Computed values

YInW2N6 (Pbcn) by r2SCAN meta-GGA => net magnetic moment μ 0.00 μB per atom
Co2TaAl (Fm-3m) by DFT (PBEsol) => compression modulus 220 GPa
Cr<sub>2</sub>GaGe (P4/nmm, tetragonal) by r2SCAN meta-GGA => volume per atom 15.1 Å³ per atom
TcO3 (Pm-3m) by r2SCAN meta-GGA => theoretical bandgap 0.00 eV
Pd<sub>3</sub>As<sub>2</sub>S<sub>6</sub> (P-3m1, trigonal) by rev-vdW-DF2 => formation energy from the elements -0.30 eV atom⁻¹
Zn<sub>4</sub>HfN<sub>4</sub> (Pnnm, orthorhombic) by r2SCAN meta-GGA => density ρ 7.82 g/cm3, decomposition energy (negative if stable) 32 meV/atom, cohesive energy E<sub>c</sub> 4.00 eV atom⁻¹
Sc<sub>3</sub>Se<sub>5</sub> (P2, monoclinic), spin polarization neglected by r2SCAN+rVV10 => volume per atom 24.2 Å³ per atom
Cr<sub>2</sub>Se<sub>2</sub>S (P2<sub>1</sub>/m, monoclinic) by r2SCAN+rVV10 => net magnetic moment μ 0.00 μB per atom
ordered Sn<sub>0.5</sub>Ge<sub>0.25</sub>Si<sub>0.25</sub> (C2/c, monoclinic) by r2SCAN meta-GGA => density ρ 4.91 g/cm3, decomposition energy (negative if stable) 39 meV/atom, cohesive energy E<sub>c</sub> 3.73 eV atom⁻¹, electronic density of states at the Fermi level N(E<sub>F</sub>) 0.00 per eV per atom
CuAuCrO5 (Cmc21) by r2SCAN+U => volume per atom 15.0 Å³ per atom
LaBiRuO5 (Pnma) by r2SCAN+rVV10 => theoretical direct gap E<sub>g</sub>^dir 0.75 eV
GeSiN<sub>2</sub>S (Pca2<sub>1</sub>, orthorhombic) by r2SCAN+rVV10 => density ρ 3.54 g/cm3, decomposition energy (negative if stable) 137 meV/atom, cohesive energy E<sub>c</sub> 4.97 eV atom⁻¹
FeNbO<sub>2</sub>F<sub>4</sub> (Pc, monoclinic) by r2SCAN+U+rVV10 => site magnetic moment (max.) 4.09 μB, net magnetization 0.00 T, energy by which FM order is favored over the best competing order -92 meV per magnetic atom
NiGa (P6/mmm, hexagonal) by r2SCAN meta-GGA => volume per atom 13.9 Å³ per atom [observed: NiGa (Pm-3m): volume = 12.02 Å³/atom (diffraction)]
Cs<sub>2</sub>SrSi<sub>4</sub> (P2<sub>1</sub>3, cubic) by r2SCAN meta-GGA => density ρ 3.25 g/cm3, decomposition energy (negative if stable) 58 meV/atom, cohesive energy E<sub>c</sub> 3.34 eV atom⁻¹
NiAl<sub>2</sub>O<sub>5</sub> (C2/m, monoclinic) by r2SCAN+U => formation energy from the elements -2.28 eV atom⁻¹